First-principles data

| formula | symmetry | case | method | remark | result | lab value |
|---|---|---|---|---|---|---|
| SrI2-type EuI₂ | - | - | HSE06 | - | calculated largest gap near EF 3.377 eV; calculated E_gap (HOMO-LUMO) 3.377 eV; largest on-site spin moment 6.983 Bohr magnetons | - |
| triclinic Bi₃Sb₃S₂Te₇ | P1 | iodine substitutional on tellurium (I_{Te}) (site 1 of 7), substituted fraction x = 1/14 | HSE06+D3(BJ) | - | calculated largest gap near EF 0.739 eV; calculated E_gap (HOMO-LUMO) 0.000 eV | - |
| CdZnSeTe | P1 | neutral Te vacancy (site 1 of 4), 32-atom cell | PBEsol | - | calculated largest gap near EF 0.819 eV; calculated E_gap (HOMO-LUMO) 0.819 eV | - |
| orthorhombic LaYO₃ | Pnma | lutetium substitutional on lanthanum (Lu_{La}), substituted fraction x = 1/8 | DD-RSH-CAM | - | calculated largest gap near EF 7.912 eV; calculated E_gap (HOMO-LUMO) 7.912 eV | - |
| K2NaCoN6O12 | Fm-3 | neutral H interstitial, 44-atom cell | optB88-vdW | doubtful | calculated largest gap near EF 1.522 eV | - |
| MnO | R-3m | Bi substituting for Mn, under -3.6% of biaxial strain in the (0001) plane, 1 in 14 | HSE06 | - | calculated largest gap near EF 2.545 eV; calculated E_gap (HOMO-LUMO) 0.000 eV; total magnetization of the cell 6 Bohr magnetons; largest on-site spin moment 4.518 Bohr magnetons | undoped MnO (Fm-3m): band gap 3.7 eV |
| SnS | P21/m | Te substituting for S, 1 in 16 | HSE06 | - | calculated largest gap near EF 0.688 eV; calculated E_gap (HOMO-LUMO) 0.688 eV | undoped SnS (orthorhombic (GeS-type, Pnma)): band gap 1.16 eV (single crystal, 20 K, x-polarised optical absorption) |
| wurtzite MgSe | P6₃mc | - | LDA | - | calculated largest gap near EF 2.398 eV; calculated E_gap (HOMO-LUMO) 2.398 eV | MgSe (zinc blende, F-43m): band gap 4.05 eV (300 K) |
| trigonal AlB₂P₃ | P3m1 | neutral aluminum on the phosphorus site (Al_{P}) (site 4 of 6), 36-atom simulation cell | r2SCAN0 | - | calculated largest gap near EF 1.275 eV; calculated E_gap (HOMO-LUMO) 1.275 eV | - |
| pyrochlore Bi₂Pt₂O₇ | - | chromium substitutional on platinum (Cr_{Pt}), substituted fraction x = 1/8 | DD-PBE0 | - | calculated largest gap near EF 1.275 eV; calculated E_gap (HOMO-LUMO) 0.000 eV; total magnetization of the cell 2 Bohr magnetons; largest on-site spin moment 2.534 Bohr magnetons | - |
| tetragonal CuInTe₂ | I4̄2d | nickel substitutional on copper (Ni_{Cu}), substituted fraction x = 1/10 | revPBE0 | - | calculated largest gap near EF 1.684 eV; calculated E_gap (HOMO-LUMO) 1.684 eV; total magnetization of the cell 1 Bohr magnetons; largest on-site spin moment 0.962 Bohr magnetons | undoped CuInTe2 (I-42d): band gap 0.98 eV |
| tetragonal Rb₂NaLiTe₂ | P4̄m2 | antimony substitutional on tellurium (Sb_{Te}), substituted fraction x = 1/8 | HSE06 | - | calculated largest gap near EF 1.289 eV; calculated E_gap (HOMO-LUMO) 0.818 eV; total magnetization of the cell 1 Bohr magnetons; largest on-site spin moment 0.464 Bohr magnetons | - |
| AgAlSnTe4 | I-4 | neutral Te vacancy, 35-atom cell | PBEsol | - | calculated largest gap near EF 0.360 eV; calculated E_gap (HOMO-LUMO) 0.360 eV | - |
| monoclinic YSc₂AlN₄ | C2/m | - | HSE06 | - | calculated largest gap near EF 1.388 eV; calculated E_gap (HOMO-LUMO) 1.388 eV | - |
| monoclinic Ge₄STe₃ | Cm | neutral tellurium vacancy (V_{Te}) (site 1 of 4), 32-atom simulation cell | r2SCAN | - | calculated largest gap near EF 0.431 eV; calculated E_gap (HOMO-LUMO) 0.431 eV | - |
| monoclinic Sc₂Br₂Cl | C2/m | neutral lithium at an interstitial site (Liᵢ), 30-atom simulation cell | HSE06+D3(BJ) | - | calculated largest gap near EF 0.992 eV; calculated E_gap (HOMO-LUMO) 0.000 eV | - |
| CdGeP₂ chalcopyrite | - | - | HSE12s | - | calculated largest gap near EF 1.769 eV; calculated E_gap (HOMO-LUMO) 1.769 eV | band gap 1.72 eV (chalcopyrite, 298 K, direct) |
| monoclinic HfSn₃S₅Se₃ | Pm | - | N12-SX | - | calculated largest gap near EF 1.196 eV; calculated E_gap (HOMO-LUMO) 1.196 eV | - |
| orthorhombic Fr₄AuCl₃ | Cmmm | neutral francium self-interstitial (Frᵢ), 32-atom simulation cell | CAM-B3LYP | - | calculated largest gap near EF 3.707 eV; largest on-site spin moment 0.024 Bohr magnetons | - |
| rhombohedral MgHgO₂ | R3̄m | copper substitutional on magnesium (Cu_{Mg}), substituted fraction x = 1/13 | LDA | doubtful | calculated largest gap near EF 0.693 eV | - |
| rhombohedral Zn₇S₆Te | R3m | neutral tellurium on the zinc site (Te_{Zn}) (site 7 of 7), 42-atom simulation cell | r2SCAN0 | - | calculated largest gap near EF 1.854 eV; calculated E_gap (HOMO-LUMO) 1.854 eV | - |
| monoclinic Al₂Ti₂GeO₉ | C2/m | neutral lithium at an interstitial site (Liᵢ), 56-atom simulation cell | DSH | - | calculated largest gap near EF 2.846 eV; calculated E_gap (HOMO-LUMO) 2.646 eV; total magnetization of the cell 1 Bohr magnetons; largest on-site spin moment 0.432 Bohr magnetons | - |
| SrPdF6 | R-3m | Cl substituting for F, 1 in 24 | HSE06 | - | calculated largest gap near EF 3.002 eV; calculated E_gap (HOMO-LUMO) 3.002 eV | - |
| w-BN | P63mc | Ga substituting for B, 1 in 36 | PBEsol | - | calculated largest gap near EF 4.924 eV; calculated E_gap (HOMO-LUMO) 4.924 eV | undoped BN (h-BN, P63/mmc): band gap 6.1 eV |
| monoclinic MgPb₄S₄Se | Cm | - | MN15 | - | calculated largest gap near EF 2.109 eV; calculated E_gap (HOMO-LUMO) 2.109 eV | - |
| gamma-Ni₂SiO₄ | - | fluorine substitutional on oxygen (F_{O}), substituted fraction x = 1/16 | HSE06 | doubtful | calculated largest gap near EF 2.111 eV | - |
| CdGa5Al5O16 | Cm | Sn substituting for Ga (site 3 of 4), 1 in 5 | HSE06 | - | calculated largest gap near EF 3.208 eV; calculated E_gap (HOMO-LUMO) 0.000 eV | - |
| Ta2VO6 | P42/mnm | Ag substituting for Ta, 1 in 8 | HSE06 | not the ground state | calculated largest gap near EF 0.575 eV; total magnetization of the cell 8 Bohr magnetons; largest on-site spin moment 1.897 Bohr magnetons | - |
| rhombohedral ScAl₂CNO | R3̄m | titanium substitutional on scandium (Ti_{Sc}) (next to 6 C), substituted fraction x = 1/6 | r2SCAN | - | calculated largest gap near EF 0.214 eV; calculated E_gap (HOMO-LUMO) 0.000 eV | - |
| trigonal Ba₃SrNb₂O₉ | P3̄m1 | hafnium substitutional on niobium (Hf_{Nb}), substituted fraction x = 1/4 | HSE06 | - | calculated largest gap near EF 3.507 eV; calculated E_gap (HOMO-LUMO) 0.000 eV; total magnetization of the cell 1 Bohr magnetons; largest on-site spin moment 0.301 Bohr magnetons | - |
| Mg3Zn5S5Se3 | Pm | As substituting for Se (site 3 of 3), 1 in 6 | LDA | doubtful: the moment doesn't fit the electron count, so bands are partly filled on this k-mesh | calculated largest gap near EF 1.000 eV; calculated E_gap (HOMO-LUMO) 0.000 eV | - |
| rhombohedral Mg₂FeTaO₆ | R3 | - | HSE06 | not the ground state | calculated largest gap near EF 3.777 eV; calculated E_gap (HOMO-LUMO) 3.777 eV; largest on-site spin moment 4.121 Bohr magnetons | - |